At the PBEsol level, Sc2InGa3N6 (Pm) shows an average volume per atom of 10.6 Å^3/atom.
At the PET-MAD-S 1.6 (machine-learned potential) level, Pb6S3SeTe2 (#12) shows an average volume per atom of 29.9 Å^3/atom.
According to PBE, AlGaAs2 (P-4m2) has an average volume per atom of 23.8 Å^3/atom.
At the PET-OMAD-S (machine-learned potential) level, layered perovskite RbLaTa2O7 shows an average volume per atom of 15.4 Å^3/atom.
At the rigid-ion Morse (force field) level, brookite TiO2 (#61) (+1.5% isotropic strain within the (100) plane) shows an average volume per atom of 11.0 Å^3/atom. In experiments on unstrained TiO2 (Pbca), the volume is 10.72 Å³/atom (diffraction).
According to r2SCAN, TiWO4 (#119) (-2.25% isotropic strain within the (001) plane) has an average volume per atom of 10.5 Å^3/atom.
At the SevenNet-0 (machine-learned potential) level, Ba2YRuO6 (Fm-3m) shows an average volume per atom of 15.1 Å^3/atom. In the lab, Ba2YRuO6 (Fm-3m) shows a volume of 14.50 Å³/atom (diffraction).
According to MACE-MPA-0 (machine-learned potential), SnSiO4 (Cmmm) (+1.2% biaxial strain in the (010) plane) has an average volume per atom of 10.4 Å^3/atom.
According to PBE, LaCuOSe (#129) has an average volume per atom of 18.4 Å^3/atom. Measurements on LaCuOSe (P4/nmm) find a volume of 18.19 Å³/atom (diffraction).
According to MEAM (force field), MnFe4 (#139) (+1% isotropic strain within the (001) plane) (remark: doubtful: it relaxed to a cell whose proportions differ from the given one's by over 8%) has an average volume per atom of 11.9 Å^3/atom.
At the PBE level, AuCu2Ti (#216) shows an average volume per atom of 14.7 Å^3/atom.
At the PBEsol level, CoAg (P3m1) (-0.5% biaxial strain in the (0001) plane) shows an average volume per atom of 13.6 Å^3/atom.
At the r²SCAN+rVV10 level, Ge2InSbTe5 (#160) shows an average volume per atom of 30.0 Å^3/atom.
At the PET-OMAD-S (machine-learned potential) level, PbSiCSn (#8) (under 0.5 GPa) shows an average volume per atom of 20.4 Å^3/atom.
According to optB88-vdW, ordered NbAs0.5P0.5 (#44) has an average volume per atom of 17.1 Å^3/atom.
At the PBE level, B2 AlCo (#221) shows an average volume per atom of 11.6 Å^3/atom.